Simulation summary

ZrSnTe$_4$ (space group P2/m), nanosheet, 1 layer by rVV10 -> formation energy from the elements -0.31 eV per atom
Ta$_4$NbVN$_6$ (space group P$\bar{6}$), neutral vanadium-on-tantalum antisite (site 3 of 3), 36-atom cell by DFT-r2SCAN -> DOS near E$_F$ (about ±0.4 eV) 0.178 states/eV per atom
BaCo$_2$F$_6$ (space group P$\bar{3}$1m), cobalt-site manganese (MnCo), 1 in 6 by DFT-r2SCAN -> calculated largest spacing between adjacent energy levels near the Fermi level 1.888 eV, calculated E$_{gap}$ (HOMO-LUMO) 1.888 eV
FeAgCuO$_4$ (space group C2/c) by DFT-PBEsol -> a-axis lattice constant 7.933 Å, lattice parameter b 9.691 Å, cell length c 5.576 Å
NpS (space group Pm$\bar{3}$m) by DFT-HSE06 -> largest local magnetic moment (spin contribution) 3.989 μ_B [experimental value: NpS (Fm-3m): ordered moment = 0.7 μB (for Np)]
C14 HfMn$_2$ by r2SCAN+rVV10 -> DOS near E$_F$ (about ±0.4 eV) 0.774 states/eV per atom, spin polarization near the Fermi level 26.88 %, largest local magnetic moment (spin contribution) 2.397 μ_B
HfFeZn$_4$ (space group F$\bar{4}$3m), hafnium-site tantalum (TaHf), 1 in 4 by DFT-PBEsol (remark: doubtful) -> energy of substitution 1.56 eV
Te (space group Pm$\bar{3}$m), indium substitutional (InTe), 1 in 64 by r2SCAN+rVV10 (remark: doubtful: the k-mesh, or the interpolation on it, may be too coarse) -> energy of substitution -0.72 eV
Cu$_2$In$_2$Sb (space group C2/m) by DFT-PBEsol -> formation energy from the elements 0.09 eV per atom
chalcopyrite ZnGeAs$_2$ (space group I$\bar{4}$2d), zinc-site tungsten (WZn), 1 in 8 by DFT-r2SCAN -> energy of substitution 3.16 eV
Sn$_2$Ge$_2$Se$_3$Te (space group Pm), tellurium-site bismuth (BiTe) (3-fold site), 1 in 4 by DFT-HSE06 (remark: doubtful: it includes the strain energy of another functional's geometry) -> energy of substitution 1.50 eV
Bi$_2$MoO$_6$ (space group P4$_2$/mnm) by DFT-HSE06 -> calculated largest spacing between adjacent energy levels near the Fermi level 1.685 eV, calculated E$_{gap}$ (HOMO-LUMO) 1.685 eV [experimental value: Bi2MoO6 (Pca21): optical gap = 2.68 eV (powder, from absorption edge, UV-vis diffuse reflectance)]
Sr6PtBi2 (space group P-62m), (10-10) surface, 22.9 Å film by DFT-r2SCAN -> DOS near E$_F$ (about ±0.2 eV) 0.636 states/eV per atom
Ir$_2$In$_3$ (space group P$\bar{3}$m1), (0001) face, 5.5 Å film by DFT-HSE06 (remark: doubtful) -> DOS near E$_F$ (about ±0.2 eV) 0.455 states/eV per atom
Fe$_2$Ir$_2$Rh$_2$Pt$_3$ (space group Cm) by DFT-HSE06 (remark: not the ground state) -> DOS near E$_F$ (about ±0.4 eV) 0.604 states/eV per atom, spin polarization near the Fermi level -8.58 %, largest local magnetic moment (spin contribution) 3.679 μ_B
Ba$_2$NiB$_2$O$_6$ (space group C2/m) by DFT-r2SCAN -> volume per atom 12.3 Å^3/atom
Ta2WVS8 (space group P3m1), neutral S vacancy (site 5 of 8), 36-atom cell, from the pure elements by r2SCAN+D3(BJ) (remark: doubtful: it includes the strain energy of another functional's geometry) -> defect formation enthalpy ΔH$_f$ 1.58 eV
MgNbCo$_2$ (space group P4/mmm), (1 1 0) face, 6.4 Å film by DFT-HSE06 -> DOS near E$_F$ (about ±0.2 eV) 0.449 states/eV per atom, spin polarization near the Fermi level -4.59 %, largest local magnetic moment (spin contribution) 1.644 μ_B
Hf$_2$ZrTiN$_4$ (space group C2/m) by DFT (LDA) -> DOS near E$_F$ (about ±0.2 eV) 0.366 states/eV per atom
Ba6Ag5Ga (space group C2/m), neutral Ag vacancy (site 1 of 3), 24-atom cell, from the pure elements by rev-vdW-DF2 (remark: doubtful: it includes the strain energy of another functional's geometry) -> defect formation enthalpy ΔH$_f$ 0.62 eV
chalcopyrite AgAlTe$_2$, silver-site zinc (ZnAg), 1 in 8 by DFT-HSE06 -> calculated largest spacing between adjacent energy levels near the Fermi level 1.756 eV, calculated E$_{gap}$ (HOMO-LUMO) 0.000 eV [experimental value: undoped AgAlTe2 (I-42d): band gap = 2.27 eV]
CuI$_2$Br (space group P2$_1$/m), (0 1 0) face, 11.9 Å film by DFT-r2SCAN (remark: doubtful: a missing or small moment may come from starting with too little spin, or none) -> calculated electronic band gap 0.00 eV
In$_3$Ga$_2$AlSb$_6$ (space group Pmm2), antimony-site sulfur (SSb) (site 5 of 6), 1 in 12 by DFT-r2SCAN -> a-axis lattice constant 4.481 Å, lattice parameter b 4.477 Å, cell length c 18.88 Å, ⟨d⟩ from the doped site to its 4 NNs 2.598 Å, relative change in mean atomic volume -1.462 %
Ca$_2$Sc$_2$Sb$_2$P (space group I4/mmm), (1 0 0) face, 12.1 Å film by DFT-r2SCAN -> average nearest-neighbour interatomic distance 2.733 Å, z$_{max}$ − z$_{min}$ of the slab's atomic positions 10.37 Å, shortest interatomic contact 2.421 Å
TaSn$_2$ (space group I4/mcm), neutral tin-on-tantalum antisite (SnTa), 24-atom cell by DFT-PBEsol -> DOS near E$_F$ (about ±0.4 eV) 0.565 states/eV per atom
Cd$_3$Zn$_2$S$_2$Te$_3$ (space group Imm2) by GW (G0W0@r2SCAN) -> calculated largest spacing between adjacent energy levels near the Fermi level 1.671 eV, calculated E$_{gap}$ (HOMO-LUMO) 1.671 eV
PdPb$_4$ (space group Ccce) by PET-OMAD-S (machine-learned potential) -> volume per atom 27.1 Å^3/atom
Ba$_5$CrN$_5$ (space group C2/m), barium-site cesium (CsBa) (site 2 of 4), 1 in 20 by r2SCAN+rVV10 -> net spin magnetisation per cell 1 μ_B, largest local magnetic moment (spin contribution) 0.040 μ_B
CuAuIn4 (space group I422) by DFT-r2SCAN (remark: doubtful) -> mixing energy relative to AuIn$_2$ and CuIn$_2$ in the I4/mcm structure -3.751 meV per atom
Nb$_3$CN$_2$ (space group P2$_1$), (1 1 0) face, 8.8 Å film by DFT-r2SCAN -> E$_{vac}$ − E$_F$ 3.72 eV
Rh$_5$NiAl$_4$ (space group P4/mmm), neutral vacant aluminum site (VAl) (8-fold site), 40-atom cell by DFT-r2SCAN -> DOS near E$_F$ (about ±0.4 eV) 0.401 states/eV per atom, spin polarization near the Fermi level -38.54 %, largest local magnetic moment (spin contribution) 1.125 μ_B
SrZn$_2$F$_6$ (space group P$\bar{3}$1m) by DFT-r2SCAN -> electron effective mass 0.53 m_e